HSE06@PBE predicts that the (0001) face of beta-Si<sub>3</sub>N<sub>4</sub> [P6<sub>3</sub>/m] (film 7.3 angstroms in thickness) has an E<sub>vac</sub> − E<sub>CBM</sub> of 3.40 eV. Experiment gives Si3N4 (amorphous) an electron affinity of 2 eV.

GGA-PBE gives the (11-20) face of B<sub>3</sub>P<sub>2</sub>Sb [P3m1] (film 8.5 angstroms in thickness) a specific surface energy of 1.17 J m-2.

GGA-PBEsol predicts that LaSbO<sub>4</sub> [Cmc2<sub>1</sub>] has a volume per atom of 13.6 A^3/atom.

r2SCAN0 predicts that Si3As4 [P-43m] has a calculated band-gap energy of 1.81 eV.

r²SCAN gives Zr incorporated on the Nb sublattice in BaNbS<sub>3</sub> [P6<sub>3</sub>/mmc] (substitution level 1/6) a ΔE<sub>sub</sub> of -1.90 eV.

GGA-PBEsol gives the (010) surface of WPtNi [Imm2] (5.6 Å film) a DOS within ~0.2 eV of E<sub>F</sub> of 1.436 states/eV per atom.

HSE06@PBE gives the (001) surface of NaBiO2 [C2/c] (7.2 Å film) a calculated band-gap energy of 2.21 eV.

GGA-PBEsol predicts that TaNb<sub>3</sub>N<sub>4</sub> [C2] has an incompressibility of 345 GPa.

PET-OMat-S+D3(BJ) (machine-learned potential) gives a neutral Ga vacancy (site 4 of 7) in InGa7Se8 [P1] (32-atom cell, from the pure elements) an E<sub>form</sub> of 2.16 eV.

r2SCAN+D3(BJ) predicts that Rh2O3(II)-type In<sub>2</sub>O<sub>3</sub> has a formation enthalpy of -1.86 eV atom⁻¹. In experiments on In2O3 (Ia-3), the formation enthalpy is -927.4 kJ/mol (298 K).

HSE06@PBE predicts that the (11-20) face of MgSiN<sub>2</sub> [P3m1] (film 9.3 angstroms in thickness) has a calculated band-gap energy of 3.05 eV. Experimentally, bulk MgSiN2 (wurtzite-type superstructure, orthorhombic, Pna21) has a band gap of 5.6 eV (powder, X-ray absorption and emission spectroscopy).

GGA-PBEsol predicts that the (001) face of MnP-type CrP (film 8.8 angstroms in thickness) (remark: doubtful) has a work function φ of 4.90 eV.